DFT results

We ran DFT-PBE on HfN (Fm-3m) (on the lattice of NbN) and found that its mean density of states in a window of roughly ±0.2 eV centred on EF is 0.284 states/eV per atom.
We ran PBE+U on TiMn₃P₄O₁₆ (Pm, #6) and found that its lattice parameter a is 4.976 angstrom, its unit-cell edge length b is 6.045 angstrom, its c lattice constant is 9.973 angstrom and its conventional unit cell angle β is 90.00 deg.
When WMo2VSe8 (Pm) is calculated with r2SCAN+D3(BJ), the mean density of states in a window of roughly ±0.4 eV centred on EF is 0.351 states/eV per atom.
We ran DFT-PBE on Sn₃Ge₃Si₄ (Imm2, #44) and found that its formation enthalpy is 0.12 eV atom⁻¹.
We ran DFT (LDA) on a sheet of Ge2Se3S (on the lattice of Sn2Se3S) (remark: doubtful: the gap is so narrow that the bands may be crossed or inverted) and found that its calculated band gap Eg is 0.14 eV.
When InBSb2 (R3m) is calculated with RPBE+D3, the formation enthalpy is 0.41 eV atom⁻¹.
When cubic perovskite lead metastannate is calculated with DFT-PBE, the me* is 0.19 m_0.
When L10 FePt (P4/mmm) is calculated with SevenNet-0 (machine-learned potential), the C44 is 81.72 GPa, the Poisson's ratio νH in the Hill approximation is 0.356, the vL (polycrystal) is 4.184 km/s, the polycrystalline transverse sound velocity is 1.976 km/s and the ΘD (elastic) is 274.4 K. In the lab, FePt (L1_0, P4/mmm) shows a Debye temperature of 340 K (correlated Debye model).
We ran DFT-PBEsol on GeSiO₄ (Pmn2₁, #31) (+3% [001]/[100] shear strain) and found that its lowest zone-centre optic mode frequency (negative when imaginary) is 177.3 cm-1.
We ran LDA (VWN) on W2GeSi3 (Amm2) (remark: doubtful) and found that its mean density of states in a window of roughly ±0.2 eV centred on EF is 0.119 states/eV per atom.
We ran DFT-r2SCAN on a nanosheet of niobium diselenide (NbSe₂) (under an in-plane biaxial strain of -1.2%) and found that its calculated band gap Eg is 0.00 eV.
When hcp silver (P6₃/mmc, #194) (under biaxial strain of +0.75% in the (0001) plane) is calculated with EAM (force field), the lowest zone-centre optic mode frequency (negative when imaginary) is 79.77 cm-1.
When a nanosheet of WTeSe is calculated with DFT (LDA), the ionization potential (IP) is 5.06 eV.
We ran DFT-PBE on TaSiC2 (P3m1) (+1.5% biaxial strain in the (0001) plane) and found that its lattice parameter a is 3.275 angstrom, its c lattice constant is 16.34 angstrom, its theoretical density is 7.650 g/cm^3, its mean nearest-neighbor separation is 1.980 angstrom, its shortest Ta–neighbor distance in the first coordination shell is 2.036 angstrom and its d_max from Ta to its first coordination shell is 2.165 angstrom.
When WMoN₂ (P3̄m1, #164) (under biaxial strain of +1.2% in the (0001) plane) is calculated with DFT-PBEsol, the average volume per atom is 10.0 Å3/atom.
We ran MS2 on thallium arsenic selenide (Tl₃AsSe₃) (R3m, #160) (under 2 GPa) and found that its average volume per atom is 26.7 Å3/atom. Experiment gives Tl3AsSe3 (R3m) at ambient pressure a volume of 28.50 Å³/atom (diffraction).
We ran DFT-PBE on ZrHf₃O₈ (Cmmm, #65) and found that its me* is 0.88 m_0.
When HZO (HfZrO₄) (P4̄m2, #115) is calculated with PBEsol+U, the calculated band gap Eg is 4.13 eV.
When PbCuTe₂ (P4/mmm, #123) is calculated with DFT-PBEsol (remark: doubtful), the mean density of states in a window of roughly ±0.2 eV centred on EF is 0.626 states/eV per atom and the avg. Fermi velocity vF is 5.301 10⁵ m/s.
When Al3SbAs2 (P3m1) is calculated with DFT-PBEsol, the C13 is 34.50 GPa, the C33 is 126.9 GPa, the C44 is 30.39 GPa, the Poisson's ratio νH in the Hill approximation is 0.270, the HV (empirical estimate) is 5.256 GPa and the vL (polycrystal) is 5.321 km/s.
We ran revPBE on NbWSi₂ (Pmmm, #47) (under 3 GPa) and found that its mean density of states in a window of roughly ±0.2 eV centred on EF is 0.572 states/eV per atom and its avg. Fermi velocity vF is 6.352 10⁵ m/s.
We ran DFT-PBEsol on SrNi2Ge2 (I4/mmm) and found that its mean density of states in a window of roughly ±0.2 eV centred on EF is 0.633 states/eV per atom, its direction-averaged Drude plasma frequency is 5.187 eV, its in-plane Drude plasma frequency is 5.298 eV, its c-axis unscreened plasma energy is 4.956 eV, its product of resistivity and electron mean free path, averaged over directions is 9.943 10⁻¹⁶ Ω m² and its ab-plane ρ × λ is 9.084 10⁻¹⁶ Ω m².
When Mg₆ZnO₇ (R3̄m, #166) is calculated with MACE-MPA-0 (machine-learned potential), the formation enthalpy is -2.63 eV atom⁻¹.
When LuGa2AlS6 (R3) (+4.5% biaxial strain in the (0001) plane, other dimensions held) is calculated with MACE-MPA-0+D3(BJ) (machine-learned potential), the E_strain is 42.22 meV atom⁻¹ and the average in-plane stress (σxx + σyy)/2 (tensile > 0) is 6.354 GPa.